DFT results

## argyrodite-type Ag8SiS6 (Pna21)
optB88-vdW results
remark: it relaxed far from the starting structure
lattice parameter a: 15.180 Å
unit cell dimension b: 7.488 Å
unit-cell parameter c: 10.609 Å
observed: a = 15.058, b = 7.436, c = 10.541 Å (298 K, powder XRD, on the paper's own axes)

## phenacite (beryllium silicate)
BEEF-vdW results
elastic stiffness constant C33: 372 GPa
elastic stiffness constant C44: 84.3 GPa
elastic stiffness constant C66: 87.0 GPa
observed: C33 = 391 GPa (phenacite, single crystal, 298 K), C44 = 91.4 GPa